Formula & Symmetry & Case & Theory & Remark & Result & measured \\
\hline
Al$_{2}$GeSe & I$\bar{4}$2d, no. 122 & (110) surface, film thickness 4.1 Å & SOGGA & - & electron affinity 3.85 eV & - \\
GaIn$_{4}$SeTe$_{4}$ & Imm2, no. 44 & (100) surface, film thickness 4.3 Å & PBEsol & - & surface energy 0.32 J/m² & - \\
Al$_{3}$PtTi$_{2}$ & Cmmm, no. 65 & neutral platinum vacancy, periodic cell with 36 atoms & r²SCAN & - & mean outward shift of the defect site's first shell of neighbours 0.013 Å; largest shift of a host atom 0.047 Å & - \\
Ni$_{5}$Pd & P$\bar{6}$2m, no. 189 & aluminum atom occupying a nickel lattice site (next to 9 Ni and 3 Pd), 1 out of 30 & PBEsol & - & density of states within about 0.4 eV of the Fermi level 1.537 states/eV per atom; spin polarisation near the Fermi level -66.84 %; net spin moment of the cell 19.97 μB; largest spin moment on one atom 0.723 μB & - \\
1T-HfS2 & P-3m1 & Ir substituting for Hf, 1 in 9 & rVV10 & doubtful: the moment doesn't fit the electron count, so bands are partly filled on this k-mesh & net spin moment of the cell 0.656 μB; largest spin moment on one atom 0.209 μB & - \\
AgCo$_{3}$Ni$_{2}$ & P$\bar{6}$m2, no. 187 & - & EAM (force field) & without LO-TO splitting & highest zone-center phonon frequency 304 cm⁻¹ & - \\
zinc aluminate spinel & - & vanadium atom occupying a zinc lattice site, 1 out of 8 & PBEsol & - & calculated widest gap near the Fermi level 3.553 eV; calculated gap between filled and empty levels 0.000 eV & - \\
In$_{2}$O$_{6}$SnSr & R3, no. 146 & neutral indium vacancy (site 2 of 2), periodic cell with 40 atoms & DD-PBE0 & - & calculated widest gap near the Fermi level 2.109 eV; calculated gap between filled and empty levels 0.957 eV; net spin moment of the cell 3 μB; largest spin moment on one atom 0.459 μB & - \\
CuGe$_{2}$LaNi & I$\bar{4}$m2, no. 119 & (100) surface, film thickness 4.2 Å & r²SCAN & - & work function 3.75 eV & - \\
Ba2SrMgO & P4/mmm & neutral Ba-on-Mg antisite, 30-atom cell, from the pure elements & PBEsol & - & formation energy 1.20 eV & - \\
AlGa$_{2}$Li$_{3}$O$_{6}$ & C2/m, no. 12 & - & GW (G0W0 from PBE) & - & calculated band gap 6.76 eV & - \\
Au$_{5}$Ba$_{4}$Sr & P4/mmm, no. 123 & - & r²SCAN & - & volume 30.9 Å³ per atom & - \\
AsBa$_{3}$BiS$_{8}$ & P3m1, no. 156 & - & PBEsol+D3(BJ) & - & volume 26.0 Å³ per atom & - \\
Nb$_{14}$PtSn & Cmmm, no. 65 & - & r²SCAN & - & density of states within about 0.4 eV of the Fermi level 0.983 states/eV per atom & - \\
Heusler HfPd$_{2}$Sn & Fm$\bar{3}$m, no. 225 & - & HISS & - & volume 17.5 Å³ per atom & - \\
titania & C2/c, no. 15 & - & rigid-ion Morse (force field) & - & volume 16.7 Å³ per atom & TiO2 (P42/mnm): volume 10.41 Å³/atom (diffraction) \\
Sc4Pd2NiZn & R-3m & neutral Sc-on-Zn antisite, 32-atom cell, from the pure elements & r²SCAN & - & formation energy 1.74 eV & - \\
As$_{2}$Cu$_{2}$Sr & P4/nmm, no. 129 & - & HSE06 & doubtful: it includes the strain energy of another functional's geometry & formation energy -0.61 eV per atom & - \\
K$_{2}$PbSSe & P$\bar{1}$, no. 2 & neutral sulfur vacancy, 30-atom cell, μ$_{i}$ = μ$_{i}$(pure element) & r²SCAN & - & formation energy 2.53 eV & - \\
La$_{2}$OS$_{2}$ & - & (010)-oriented film, thickness ≈ 8 Å, indices referred to the ordered cell, Se substituted for the outermost S & HISS & - & calculated band gap 2.83 eV & - \\
Si$_{3}$Ti$_{2}$V & Amm2, no. 38 & - & PBEsol & - & calculated band gap 0.00 eV & - \\
HgSSeTe$_{2}$Zn$_{3}$ & Fmm2, no. 42 & - & PET-OMat-S (machine-learned potential) & - & bulk modulus 46 GPa & - \\
L11 PtCu & R-3m & Mg substituting for Cu, 1 in 16 & PBEsol & - & density of states within about 0.4 eV of the Fermi level 0.500 states/eV per atom & - \\
Au$_{5}$CuSn$_{4}$ & I4, no. 79 & (110) surface, film thickness 5.9 Å & PBEsol & - & surface energy 0.58 J/m² & - \\
Cs3HSe2O8 & C2/m & - & PBEsol & - & formation energy -1.35 eV per atom & - \\
O$_{6}$SnTa$_{2}$ & C2/m, no. 12 & - & OFR2 & - & calculated smallest direct gap 2.869 eV & - \\
Heusler AlCu$_{2}$Ti & - & hafnium atom occupying a copper lattice site, 1 out of 16 & r²SCAN+D3(BJ)-ATM+SOC & - & density of states within about 0.4 eV of the Fermi level 0.502 states/eV per atom & - \\
NiPd$_{9}$Sn$_{2}$ & P4/mmm, no. 123 & lead atom occupying a tin lattice site, 1 out of 4 & PBEsol & doubtful & largest spin moment on one atom 0.602 μB & - \\
BaCaLi$_{2}$P$_{2}$ & P$\bar{3}$m1, no. 164 & cesium atom occupying a barium lattice site, 1 out of 4 & PBEsol & - & calculated widest gap near the Fermi level 0.716 eV; calculated gap between filled and empty levels 0.000 eV & - \\
RuTlF6 & R-3m & - & HSE06 & - & mean electron effective mass 2.32 electron masses & - \\
CoLa$_{2}$O$_{12}$Sr$_{2}$Te$_{2}$ & R$\bar{3}$, no. 148 & - & HSE06 & doubtful: two programs disagree under PBEsol & density 6.385 g/cm³; lattice constant a 5.656 Å & - \\
AuOP$_{2}$Y$_{2}$ & C2/m, no. 12 & (110) surface, film thickness 3.8 Å & HSE06 & - & calculated smallest direct gap 1.527 eV & - \\